HSE06 hybrid DFT predicts that sulfur-site selenium (site 2 of 3) in SnGeS₃ (space group P2₁/c, No. 14) (substitution level 1/24) has a theoretical largest E_g near the Fermi energy of 2.124 eV and a theoretical gap between the highest occupied and lowest unoccupied levels of 2.124 eV. Experiment gives undoped SnGeS3 (P21/c) a band gap of 2.23 eV.
HSE06 hybrid DFT gives the (101) surface of NiGe4 (space group P4/nbm) (3.8 Å film) (remark: doubtful) a workfunction of 4.87 eV.
TASK predicts that ordered Ga₀.₅Al₀.₅Sb (space group Pmm2, No. 25) has a theoretical largest E_g near the Fermi energy of 1.378 eV and a theoretical gap between the highest occupied and lowest unoccupied levels of 1.378 eV.
r2SCAN meta-GGA predicts that Ni₂In₂Bi (space group P3m1, No. 156) has an electronic DOS in a window of about ±0.2 eV centered on the Fermi energy of 0.504 states/eV per atom.
HISS gives a 2D form of InBi₂Te₄ (space group R3̄m, No. 166) (1 layer thick) a theoretical band gap E_g of 0.00 eV.
PBEsol+SOC predicts that CrAl₇ (space group Fm3̄m, No. 225) has an electronic DOS in a window of about ±0.4 eV centered on the Fermi energy of 0.512 states/eV per atom, a largest on-site spin moment of 2.703 μ_B and a maximum absolute site-resolved orbital moment m_orb of 0.011 μ_B.
r2SCAN meta-GGA gives the BaAl₂Ti₂O₈ (101̄1) surface (space group P3̄, No. 147) (12.3 Å thin film) a theoretical band gap E_g of 4.79 eV.
RS-DDH gives neutral copper in an interstitial position in Rb₂PdN₂O₄Cl₂ (space group Cmce, No. 64) (periodic cell with 44 atoms) (remark: doubtful) a theoretical largest E_g near the Fermi energy of 2.166 eV.
DFT (PBEsol) predicts that a neutral Sb vacancy in InAl4P4Sb (space group R3m) (40-atom cell, from the pure elements) has a ΔE_f of 2.31 eV.
HSE06 hybrid DFT predicts that GeSi₃C₃Sn (space group C2, No. 5) has a theoretical largest E_g near the Fermi energy of 0.864 eV and a theoretical gap between the highest occupied and lowest unoccupied levels of 0.864 eV.
HSE06 hybrid DFT gives FrLi₂P (space group Pmmn, No. 59) a V/N of 25.7 Å3/atom.
PET-OMAD-S (machine-learned potential) predicts that ScZrZn₂ (space group P4/mmm, No. 123) has a Hill shear modulus of 40.22 GPa, a Young's modulus (Voigt–Reuss–Hill average) of 105.3 GPa, a C11 of 117.0 GPa, a C12 of 76.22 GPa, a C13 of 81.02 GPa and a C33 of 116.2 GPa.
DFT-LDA gives neutral interstitial molybdenum in Mo₂SnSe₆ (space group Cm, No. 8) (periodic cell with 27 atoms) (remark: doubtful: the average over energy may be far from the value at the Fermi level itself, and can even change the other way) an electronic DOS in a window of about ±0.4 eV centered on the Fermi energy of 0.226 states/eV per atom.
rev-vdW-DF2 predicts that CoNi₃B₄ (space group Pm, No. 6) (remark: doubtful: it includes the strain energy of another functional's geometry) has a formation energy of -0.28 eV atom⁻¹.
HSE06 hybrid DFT gives the CuAl₃ (112̄0) surface (space group R3̄m, No. 166) (7.0 Å thin film) a theoretical band gap E_g of 0.00 eV.
HSE06 hybrid DFT predicts that the (010) surface of PdAu6In2 (space group C2/m) (6.2 Å film) has a theoretical band gap E_g of 0.00 eV.